Computed values

r²SCANh run on Sr₁₅ZnIn₁₆O₄₀ (P1) finished: E_form = -2.30 eV atom⁻¹
r²SCAN+rVV10 run on SbSiTe₃ (R-3), (0001)-oriented surface finished: χ (semilocal DFT) = 3.73 eV, semi-local DFT ionization potential (IP) = 4.27 eV
r²SCAN+U run on Gd₂W₄O₁₅ (P2₁/c) finished: V/N = 16.3 Å³/atom
DFT-r2SCAN run on AuCu3-type LaPd₃ finished: density ρ = 10.25 g/cm3, energy relative to the most stable decomposition products = -60 meV atom⁻¹, cohesive energy = 4.88 eV atom⁻¹, density of states at the Fermi level = 0.23 per eV per atom
optB86b-vdW run on RbAu(SeO₄)₂ (C2/m) finished: calculated bandgap = 1.47 eV
DFT-HSE06 run on SrZrGe₂O₇ (P2₁/c) finished: V/N = 14.3 Å³/atom
r²SCANh run on SrMn₂F₆ (P-31m) finished: maximum local magnetic moment = 4.27 Bohr magnetons, μ_0M_s = 0.86 T, energetic preference for ferromagnetism over the lowest-lying alternative ordering = 0.0 meV per magnetic atom
r²SCAN+U run on YTiNbO₆ (P2₁/c) finished: first-step weight loss due to O₂ release = 1.6 %
r²SCAN+rVV10 run on Pb₃Se₄ (R-3m) finished: E_form = -0.43 eV atom⁻¹
r²SCAN+rVV10 run on Zr₄Cd₂N (Fd-3m) finished: E_form = -0.63 eV atom⁻¹
an optimally tuned hybrid (PBE-based, with a spin-orbit correction) run on LiSrAs (Pnma) finished: calculated smallest vertical gap minus fundamental gap at the optimally tuned hybrid level = 0.00 eV
DFT-HSE06 run on Ge₂TeSe (Pm) finished: calculated E_g (direct) = 0.22 eV, calculated E_g^SOC = 0.10 eV
DFT-HSE06 run on La₁₁In₂₀SbO₄₈ (F222) finished: calculated E_g (direct) = 2.93 eV, calculated E_g^SOC = 2.79 eV, density ρ = 6.61 g/cm3, energy relative to the most stable decomposition products = 58 meV atom⁻¹
DFT-r2SCAN run on HfTi₂C (Cmmm), (150)-oriented surface finished: surface energy σ = 2.11 J/m2
DFT-r2SCAN run on BaRu4Sb12 (Im-3) finished: density ρ = 8.06 g/cm3, energy relative to the most stable decomposition products = -25 meV atom⁻¹, cohesive energy = 3.79 eV atom⁻¹, density of states at the Fermi level = 0.38 per eV per atom
DFT-r2SCAN run on double perovskite Ba₂MgMoO₆ finished: calculated E_g (direct) = 2.55 eV; vs measured: band gap = 2.7 eV (powder, diffuse reflectance)